## K3P (space group Fm-3m)
r²SCAN results
volumetric mass density: 1.998 g cm⁻³
average nearest-neighbor distance: 3.420 angstrom
lattice parameter a: 7.899 angstrom
average of the 8 shortest interatomic distances from the P site: 3.420 angstrom

## VWCO (space group R3m)
r²SCAN results
volumetric mass density: 10.61 g cm⁻³
average nearest-neighbor distance: 2.074 angstrom
lattice parameter a: 3.088 angstrom
unit cell dimension c: 14.94 angstrom
average of the 6 shortest interatomic distances from the O site: 2.337 angstrom

## Al4NAs3 (space group I-42m)
GGA-PBEsol results
volumetric mass density: 3.811 g cm⁻³
average nearest-neighbor distance: 2.137 angstrom
lattice parameter a: 5.365 angstrom
unit cell dimension c: 10.49 angstrom
average of the 4 shortest interatomic distances from the N site: 1.950 angstrom

## TaNaP2 (space group R-3m)
r²SCAN results
volumetric mass density: 5.750 g cm⁻³
average nearest-neighbor distance: 2.622 angstrom
lattice parameter a: 3.531 angstrom
unit cell dimension c: 21.33 angstrom
average of the 3 shortest interatomic distances from the P site: 2.530 angstrom

## cubic SrF2, -1.2% biaxial strain in the (001) plane
GGA-PBEsol results
volumetric mass density: 4.415 g cm⁻³
average nearest-neighbor distance: 2.485 angstrom
min. Sr–1NN distance: 2.485 angstrom
maximum first-shell bond length around strontium: 2.485 angstrom
ε_⊥ (normal to the (001) plane): 0.931 %
experimental value: unstrained SrF2 (Fm-3m): density = 4.24 g/cm³ (293 K)

## Cs2PtI6 (space group Fm-3m)
r²SCAN results
volumetric mass density: 5.244 g cm⁻³
average nearest-neighbor distance: 3.010 angstrom
lattice parameter a: 11.57 angstrom
average of the 6 shortest interatomic distances from the Pt site: 2.701 angstrom
experimental value: a = 11.361 Å (diffraction)

## TiGe (space group P63/mmc)
r²SCAN results
volumetric mass density: 4.677 g cm⁻³
average nearest-neighbor distance: 2.519 angstrom
lattice parameter a: 4.428 angstrom
unit cell dimension c: 5.038 angstrom
average of the 4 shortest interatomic distances from the Ti site: 2.538 angstrom
experimental value: TiGe (orthorhombic, Pmm2): density = 5.86 g/cm³

## ZnCaSrN2 (space group Cmcm)
GGA-PBEsol results
volumetric mass density: 4.258 g cm⁻³
average nearest-neighbor distance: 2.069 angstrom
lattice parameter a: 5.251 angstrom
b-axis lattice constant: 12.59 angstrom
unit cell dimension c: 5.219 angstrom
mean Ca–neighbor distance (5 nearest neighbors): 2.570 angstrom

## CsCl-type LiI
GGA-PBEsol results
volumetric mass density: 4.018 g cm⁻³
average nearest-neighbor distance: 3.300 angstrom
lattice parameter a: 3.810 angstrom
smallest separation between any lithium atom and another atom: 3.300 angstrom
experimental value: LiI (NaCl structure, Fm-3m): density = 4.061 g/cm³ (298 K, X-ray density, X-ray diffraction)

## B2 MoTa
GGA-PBEsol results
volumetric mass density: 14.08 g cm⁻³
average nearest-neighbor distance: 2.768 angstrom
lattice parameter a: 3.196 angstrom
average of the 8 shortest interatomic distances from the Ta site: 2.768 angstrom

## SnSb (space group I4mm)
GGA-PBEsol results
volumetric mass density: 6.819 g cm⁻³
average nearest-neighbor distance: 2.887 angstrom
lattice parameter a: 4.214 angstrom
unit cell dimension c: 6.595 angstrom
average of the 5 shortest interatomic distances from the Sb site: 2.984 angstrom
experimental value: SnSb (phase not stated): density = 6.94 g/cm³

## ZnO (space group F-43m), -2% biaxial strain in the (001) plane
GGA-PBEsol results
volumetric mass density: 5.796 g cm⁻³
average nearest-neighbor distance: 1.965 angstrom
min. O–1NN distance: 1.965 angstrom
maximum first-shell bond length around oxygen: 1.965 angstrom
ε_⊥ (normal to the (001) plane): 3.037 %
experimental value: unstrained ZnO (zincite, P63mc): density = 5.7 g/cm³